Calculated properties

* trigonal Al2In2NAs3 [P3m1]: PBEsol near-Fermi-level density of states (DOS, window half-width ≈ 0.2 eV) 0.114 states/eV per atom
* cubic Pt6ZnMg [Fm-3m], -1.6% (111) biaxial strain: BEEF-vdW average volume per atom 15.4 Å³ per atom
* tetragonal TiSn2O4 [P4_2/mbc]: optPBE-vdW calculated direct band gap 1.142 eV; vs measured: band gap = 1.5 eV (powder, surface photovoltage spectroscopy)
* monoclinic AuAgW16 [C2/m]: r2SCAN average volume per atom 16.1 Å³ per atom
* tetragonal Ag8Hf [I4/mmm]: SevenNet-0 (machine-learned potential) (remark: without LO-TO splitting) highest optical phonon frequency at Γ 139 1/cm
* tetragonal AlCoRuV [P4mm]: PET-OMat-S (machine-learned potential) minimum optical phonon frequency ω_min at the Γ point (imaginary modes negative) 171.1 1/cm
* monoclinic Al5Cu3NiPt [Cm]: r2SCAN average distance from the Pt site to its 11 nearest neighbors 2.626 angstrom
* PbGeSO6 [P312]: PBEsol E_form -1.32 eV per atom
* orthorhombic TiBaP2 [Cmcm], cell parameters taken from BaTiAs2: rSCAN calculated band gap 0.00 eV
* monoclinic CdSnMg2Se4 [C2/m]: r2SCAN theoretical density 5.400 g/cm³, ⟨dNN⟩ 2.784 angstrom, unit cell dimension a 13.41 angstrom, unit-cell parameter b 4.009 angstrom, cell parameter along the c axis 6.916 angstrom, ∠(a, c) of the conventional cell 99.89 deg
* MnFeNi4Ga2 [P4/mmm], +1% uniaxial strain along [001]: r2SCAN unit cell dimension a 3.791 angstrom, cell parameter along the c axis 6.584 angstrom, theoretical density 8.509 g/cm³, ⟨dNN⟩ 2.498 angstrom, minimum distance from Mn to its nearest neighbors 2.537 angstrom, distance from manganese to the furthest atom in its first coordination sphere 2.681 angstrom
* rock-salt SnS [Fm-3m], at 1.5 GPa: PBEsol unit cell dimension a 5.701 angstrom, theoretical density 5.406 g/cm³, ⟨dNN⟩ 2.850 angstrom, minimum distance from Sn to any other atom 2.850 angstrom; vs measured: SnS (Fm-3m) at ambient pressure: a = 5.8 Å (diffraction); SnS (orthorhombic, Pnma) at ambient pressure: density = 5.22 g/cm³ (298 K)
* monoclinic Sn4SeS3Te4 [Cm]: rev-vdW-DF2 E_form -0.25 eV per atom
* tetragonal VNi2AgS4 [P-42m]: PBEsol+DMFT maximum long-time d-shell magnetic moment in the paramagnetic phase 0.458 μB, largest instantaneous d-shell moment m_inst 1.764 μB, mass enhancement m*/m 1.981
* rhombohedral Ga4In3P6As [R3m], +2% (0001) biaxial strain: HSE06 unit cell dimension a 4.096 angstrom, cell parameter along the c axis 68.41 angstrom, theoretical density 4.431 g/cm³, ⟨dNN⟩ 2.440 angstrom, minimum distance from Ga to its nearest neighbors 2.362 angstrom, distance from gallium to the furthest atom in its first coordination sphere 2.493 angstrom
* CClN [I4mm], at 3 GPa: HSE06+D3 average volume per atom 19.0 Å³ per atom; vs measured: CClN (Pmmn) at ambient pressure: volume = 21.63 Å³/atom (diffraction)
* antifluorite potassium hexachlororhenate(IV): HSE06 (remark: not the ground state) unit cell dimension a 9.990 angstrom, theoretical density 3.179 g/cm³, ⟨dNN⟩ 2.617 angstrom, minimum distance from K to its nearest neighbors 3.535 angstrom, distance from potassium to the furthest atom in its first coordination sphere 3.535 angstrom; vs measured: a = 9.795 Å (K2PtCl6 type, 120 K), density = 3.34 g/cm³ (298 K)
* tetragonal AuPt4CrP [P4/mmm], cell parameters taken from CrPt4CoP: PBEsol near-Fermi-level density of states (DOS, window half-width ≈ 0.2 eV) 0.688 states/eV per atom, spin polarisation near the Fermi level 65.99 %, Hill shear modulus 87.51 GPa, E_Hill 240.9 GPa, elastic stiffness c11 405.5 GPa, elastic stiffness c12 310.6 GPa
* pyrite-type SiN2, -2.4% (001) biaxial strain: LDA (remark: doubtful) electron effective mass m* 0.58 m_0
* monoclinic AuAg7Ca2P4 [Pm], -1.2% (001) biaxial strain: r2SCAN near-Fermi-level density of states (DOS, window half-width ≈ 0.4 eV) 0.153 states/eV per atom, strain energy 2.515 meV per atom, average in-plane stress (tensile positive) -1.687 GPa
* monoclinic MgPbSSe [P2/m]: PBEsol average volume per atom 23.6 Å³ per atom
* orthorhombic Ir2CoMoHf2Si3 [Amm2]: MACE-MPA-0 (machine-learned potential) bulk modulus 220 GPa
* hexagonal ZnAu5 [P-62m]: r2SCAN calculated band gap 0.00 eV
* Ni3AuN [Pm-3m]: PBEsol near-Fermi-level density of states (DOS, window half-width ≈ 0.4 eV) 1.179 states/eV per atom